NaZnP [P6₃/mmc, hexagonal], Li_Zn center, 1 of 8 replaced | r2SCAN (remark: doubtful) | calculated largest energy gap near the Fermi level: 1.490 eV
Al₂SiTe [I4̄2d, tetragonal], Ga_Al center, 1 of 16 replaced | r2SCAN+rVV10 | calculated largest energy gap near the Fermi level: 1.209 eV | calculated energy gap between occupied and unoccupied states: 1.209 eV
MgAl₂O₄ (magnesium aluminium oxide) [Cmcm, orthorhombic], H_O center (next to 4 Al), 1 of 40 replaced | DD-r2SCANH | calculated largest energy gap near the Fermi level: 5.324 eV | calculated energy gap between occupied and unoccupied states: 3.835 eV | total magnetic moment per cell: 1 Bohr magnetons | maximum local spin moment: 0.086 Bohr magnetons
double perovskite Ba₂ZnReO₆, Pb_Ba center, 1 of 8 replaced | HSEsol | calculated largest energy gap near the Fermi level: 1.764 eV | calculated energy gap between occupied and unoccupied states: 0.670 eV | total magnetic moment per cell: 4 Bohr magnetons | maximum local spin moment: 0.771 Bohr magnetons
LiCa4B3N6 [Im-3m] | HSE06 | calculated largest energy gap near the Fermi level: 3.395 eV | calculated energy gap between occupied and unoccupied states: 3.395 eV
TiPt2S3Se3 [Cm], neutral Se-on-Pt antisite (next to 3 S and 3 Se), 27-atom cell | HSE06+D3(BJ) | calculated largest energy gap near the Fermi level: 1.176 eV | calculated energy gap between occupied and unoccupied states: 1.176 eV
ordered HfS₁.₆Se₀.₄ [P3m1, trigonal] | r2SCAN+D3(BJ)-ATM | calculated largest energy gap near the Fermi level: 0.944 eV | calculated energy gap between occupied and unoccupied states: 0.944 eV [observed: HfS1.6Se0.4 (alloy, P-3m1): band gap = 1.73 eV (300 K, optical absorption edge)]
CsSrCl₃ (cesium strontium chloride) [P4/mbm, tetragonal], Br_Cl center (2-fold site), 1 of 18 replaced | M05-2X | calculated largest energy gap near the Fermi level: 8.789 eV | calculated energy gap between occupied and unoccupied states: 8.789 eV